DFT results

compound  space group  case  method  remark  EA [eV]  experimental value
monoclinic Sn3Ge5S4Se4  Pm, #6  2D form, number of layers: 1  DFT-LDA  doubtful  4.23  -
rhombohedral ordered Sn0.5Ge0.5  R-3m, #166  (0001) surface, H-terminated 21.2 Å slab  RPBE  -  4.22  -
ScAlN2  R-3m  (11-20) surface, 9.2 Å film  GGA-PBE  -  2.81  -
SiO2  -  (110) surface slab, ≈12-Å-thick layer  PBE+D3(BJ)  -  4.37  -
orthorhombic ordered Sn0.5Si0.5  Pmma, #51  (100) surface, H-terminated 10.5 Å slab  PBE+D3(BJ)  -  3.68  -
InN  -  (11-20) surface, 7.2-Å-thick slab  PBE+D3(BJ)  -  4.81  InN (P63mc): electron affinity 5.8 eV (approximate)
monoclinic WSSe  Cm, #8  2D form, number of layers: 1  DFT-LDA  doubtful  4.02  -
antifluorite Mg2Si  -  (111) surface, 18.3-Å-thick slab  RPBE  -  2.73  -
wurtzite CdS  P63mc, #186  (11-20) surface, 10.5-Å-thick slab  PW91  -  4.45  CdS (P63mc): electron affinity 4.8 eV (single crystal, photoemission)
Ge  -  (111) surface, H-terminated 6.6 Å slab  PBE+D3(BJ)  -  3.92  -
ordered Hf0.5Zr0.5Se2  -  Hf_Zr^× defect in a sheet, 36 atoms per supercell  GGA-PBEsol  -  5.14  -
trigonal SrZn2AsSb  P3m1, #156  (11-20) surface, 6.5-Å-thick slab  GGA-PBEsol  -  3.26  -
monoclinic YTaO4  P21, #4  (100) surface, 10.2-Å-thick slab  GGA-PBE  -  3.78  -
monoclinic HfSnSe4  C2/m, #12  2D form, number of layers: 1  HSE06@PBE  -  4.89  -
hexagonal HfSTe  P63mc, #186  2D form, number of layers: 1  GGA-PBE  doubtful  5.07  -
tetragonal LiBeP  P4/nmm, #129  (100) surface, 7.2-Å-thick slab  GGA-PBE  -  2.76  -
SnGeSb4Se8  -  2D form  r²SCAN  -  4.70  -
tetragonal ordered Cs0.5K0.5F  P4/mmm, #123  (110) surface, 11.4-Å-thick slab  r2SCAN+D3(BJ)  -  0.30  -
ferroelectric LiNbO3  -  (11-20) surface, 7.8-Å-thick slab  GGA-PBE  -  4.12  LiNbO3 (R3c): electron affinity 1.5 eV
ZrSSe  P3m1  sheet, 2 layers  DFT-LDA  doubtful  5.44  -
rhombohedral ZnSiSb2  R3m, #160  (11-20) surface, 8.6-Å-thick slab  GGA-PBEsol  -  4.45  -
m-ZrO2  -  (001) surface, 5.3-Å-thick slab  rSCAN  -  3.10  ZrO2 (phase not stated): electron affinity 2.07 eV
orthorhombic AgBiS  Pnma, #62  (010) surface, 4.4-Å-thick slab  vdW-DF  -  4.59  -
rhombohedral B2AsSb  R3m, #160  (11-20) surface, 7.2-Å-thick slab  HSE06@PBE  -  4.21  -
open-framework Si (Si24)  -  (001) surface, H-terminated 6.4 Å slab  GGA-PBE  -  3.80  -
trigonal Al2NP  P3m1, #156  (11-20) surface, 5.2-Å-thick slab  PBE+D3(BJ)  -  3.93  -
BaS2  C2/c  (010) surface, 7.2 Å film  HSE06@PBE  -  2.05  -
hexagonal La2O3  P-3m1  (0001) surface, 18.5 Å film  GGA-PBE  -  1.54  La2O3 (P-3m1): electron affinity 1.9 eV
3R-MoS2  R3m  sheet, 1 layer  HSE06@PBE  doubtful: the step to a band edge, which was taken from another method's bands, may not hold here  3.67  MoS2 (P63/mmc): electron affinity 4 eV
In3PAs2  Imm2  (010) surface, 19.0 Å film  HSE  -  3.88  -
orthorhombic ordered HgSe0.5Te0.5  Pmc21, #26  (110) surface, 11.6-Å-thick slab  HSEsol  -  4.66  -
orthorhombic Si3Ge2Sn  Imm2, #44  (100) surface, H-terminated 4.1 Å slab  HSE  -  2.98  -